Within DFT-PBEsol, Tl2VI5Br in I4mm, No. 107 is found to have a cell volume per atom of 33.5 Å³ per atom.

TiAl3-type TaPd3 (uniaxially strained by +1.6% along [100]) was studied in DFT-PBEsol, where its cell volume per atom equals 15.0 Å³ per atom. In experiments on unstrained TaPd3 (I4/mmm), the volume is 15.01 Å³/atom (diffraction).

In4AlN4Sb in Imm2, No. 44 was studied in DFT-PBEsol, where its cell volume per atom equals 17.4 Å³ per atom.

Ti2Ta3V3 in Immm, No. 71 was studied in PET-OMat-S (machine-learned potential), where its cell volume per atom equals 16.2 Å³ per atom.

YLuN2 in P-3m1, No. 164 ((0001) in-plane biaxial strain of +1.2%) was studied in PET-MAD-S 1.6 (machine-learned potential), where its cell volume per atom equals 14.2 Å³ per atom.

HgZn6Te7 in R3m, No. 160 was studied in Stillinger-Weber (force field), where its cell volume per atom equals 29.1 Å³ per atom.

Within HSE06+D3, Sn2PtS3Se3 in P3m1, No. 156 (uniaxially strained by -0.5% along [1-100]) is found to have a cell volume per atom of 23.2 Å³ per atom.

Within GFN1-xTB (tight binding), Mo15Sn2Se19 in R-3c, No. 167 ((0001) in-plane biaxial strain of -3%) is found to have a cell volume per atom of 21.8 Å³ per atom.

Within SG4, Ba3ZnS4 in R-3c, No. 167 is found to have a cell volume per atom of 27.9 Å³ per atom.

C3H6CrN2O6 in P21/m, No. 11 (under 2 GPa pressure) was studied in r2SCAN+rVV10, where its cell volume per atom equals 9.0 Å³ per atom.

Within DFT-PBEsol, TiNb2Ru4Al in R-3m, No. 166 ((0001) in-plane biaxial strain of +1%) is found to have a cell volume per atom of 14.7 Å³ per atom.

Within MS2, Ti3HfCN3 in P4/mmm, No. 123 is found to have a cell volume per atom of 10.2 Å³ per atom.